## Be$_2$Hg$_3$SSe$_4$ [I$\bar{4}$m2]
optPBE-vdW results
remark: without LO-TO splitting
highest zone-center phonon: 486 cm-1

## Mg$_3$TaAu$_4$ [P4/mmm]
DFT (r2SCAN) results
bulk modulus: 113 GPa

## LaRu$_2$Zn$_2$C [P4/mmm]
r²SCAN+rVV10 results
density of states within about 0.2 eV of the Fermi level: 0.453 states/eV per atom

## Ti2NbWCo4Al4 [Cm]
DFT (r2SCAN) results
formation energy: -0.25 eV/atom

## TiSiGe [Amm2], under biaxial strain of -1.5% in the (010) plane
DFT (r2SCAN) results
density of states within about 0.2 eV of the Fermi level: 0.246 states/eV per atom
energy relative to the unstrained cell: 5.477 meV/atom
mean in-plane stress, positive in tension: -3.919 GPa

## HfFe2Al [P4/mmm], P4/mmm order with 33% unlike pairs
DFT-PBEsol results
density of states within about 0.4 eV of the Fermi level: 1.190 states/eV per atom
largest spin moment on one atom: 0.292 μB
energy relative to the Fm-3m order: 76.62 meV/atom

## 2H-GaAs, strained +3.6% in shear between [0001] and [1$\bar{1}$00]
GFN1-xTB (tight binding) results
energy relative to the unstrained cell: 2.316 meV/atom
shear stress: 0.874 GPa

## Mg$_2$AlSbN$_4$ [Pmn2$_1$], uniaxially strained by +0.75% along [001]
PET-OMat-S+D3(BJ) (machine-learned potential) results
energy relative to the unstrained cell: 0.415 meV/atom
uniaxial stress, positive in tension: 1.486 GPa

## EuCrSb$_3$ [Pbcm]
PBE+U results
lattice constant a: 13.79 Å
lattice constant b: 6.257 Å
lattice constant c: 6.055 Å

## ZrSnSi$_4$CGe$_5$ [R3]
DFT (r2SCAN) results
density of states within about 0.4 eV of the Fermi level: 0.428 states/eV per atom

## ScAu$_6$Bi [P4/mmm]
HSEsol results
density of states within about 0.2 eV of the Fermi level: 0.332 states/eV per atom

## ordered HfZrMo$_{0.75}$W$_{0.25}$Ir [P$\bar{4}$3m], (001)-plane biaxial strain: +3%, cell clamped out of plane
DFT (r2SCAN) results
mean distance to the nearest neighbour: 2.898 Å
shortest distance from Mo to its first shell of neighbours: 2.898 Å
longest distance from Mo to its first shell of neighbours: 2.900 Å

## MgVBr$_6$ [R$\bar{3}$], under biaxial strain of +3% in the (0001) plane
DFT (r2SCAN) results
density of states within about 0.2 eV of the Fermi level: 0.542 states/eV per atom
spin polarisation near the Fermi level: 99.51 %
largest spin moment on one atom: 1.413 μB
energy relative to the unstrained cell: 6.540 meV/atom
mean in-plane stress, positive in tension: 1.223 GPa

## ordered Sc$_2$Te$_{0.5}$Se$_{2.5}$ [C2], uniaxially strained by +2.4% along [100]
hybrid DFT (HSE06) results
calculated smallest direct gap: 1.869 eV
hole mass (harmonic mean over directions): 0.358 m_e
energy relative to the unstrained cell: 3.192 meV/atom
uniaxial stress, positive in tension: 1.730 GPa

## W6Ni7 [R-3m]
r²SCAN-L results
calculated band gap: 0.00 eV

## HfTa2AlC4 [P1]
rMS-RPBEl results
calculated band gap: 0.00 eV

## MgCN2 [R-3m], -3% uniaxial strain along [0001]
DFT (r2SCAN) results
electron effective mass: 0.97 m_e

## orthorhombic LaTiO$_3$, uniaxially strained by -0.8% along [001]
DFT (r2SCAN) results
lattice constant a: 5.633 Å
lattice constant b: 7.908 Å
lattice constant c: 5.517 Å
density: 6.345 g/cm³
mean distance to the nearest neighbour: 2.101 Å
shortest distance from O to its first shell of neighbours: 2.008 Å
measured: LaTiO3 (orthorhombic perovskite, Pnma): a = 5.633, b = 5.617, c = 7.915 Å (300 K, Pbnm setting, x-ray diffraction, on the paper's own axes)

## ordered La$_2$Ni$_3$AuSi$_{0.5}$Ge$_{3.5}$ [I$\bar{4}$2m], under biaxial strain of +2% in the (001) plane
hybrid DFT (HSE06) results
calculated band gap: 0.00 eV

## TeO$_2$Cl$_2$ [Fdd2]
MGGAC results
calculated smallest direct gap: 2.829 eV

## CsIBr [Cm], ordered Cm structure with 100% unlike-atom pairs
DFT-PBEsol results
volume: 50.1 Å³/atom

## PdPt$_3$Si$_4$ [P$\bar{1}$], uniaxially strained by -4.5% along [100]
DFT-PBEsol results
calculated band gap: 0.00 eV

## MoCr$_4$Mg [F$\bar{4}$3m]
PET-OMat-S (machine-learned potential) results
shear modulus (Hill average): 88.46 GPa
Young's modulus (Hill average): 229.4 GPa
elastic constant C11: 290.9 GPa
elastic constant C12: 136.4 GPa
elastic constant C44: 96.84 GPa
Poisson's ratio (Hill average): 0.297

## ordered AlP$_{0.8}$Sb$_{0.2}$ [R3m], uniaxially strained by +1.5% along [0001]
PET-OMat-S (machine-learned potential) results
volume: 22.6 Å³/atom

## C$_6$H$_4$F$_4$Cl$_2$N$_2$ [P$\bar{1}$]
rVV10 results
formation energy: -0.55 eV/atom

## Hf$_2$Ta$_3$Bi$_4$ [Cm]
PET-MAD-S 1.6 (machine-learned potential) results
volume: 23.8 Å³/atom

## Sr$_2$Y$_2$O$_5$ [P4/mmm]
HISS results
electron effective mass: 0.40 m_e

## Ga$_4$BP$_5$ [R3m]
optB88-vdW results
remark: doubtful: it includes the strain energy of another functional's geometry
formation energy: -0.28 eV/atom

## Cs2Ba2STe2 [C2/m]
DFT-PBEsol results
electron effective mass: 0.26 m_e

## ScTaO4 [Cmmm], +1% uniaxial strain along [010]
DFT-PBEsol results
lowest optical phonon at the zone centre (negative if imaginary): 31.80 cm⁻¹
mean electronic relative permittivity: 5.330
long-wavelength refractive index (mean over directions): 2.309

## Co$_4$Ga$_3$Ge [P4/mmm], at 10 GPa
PET-OMat-S (machine-learned potential) results
volume: 11.5 Å³/atom

## PuGa [I4/mmm], +0.75% uniaxial strain along [110]
SevenNet-0 (machine-learned potential) results
remark: doubtful
volume: 22.7 Å³/atom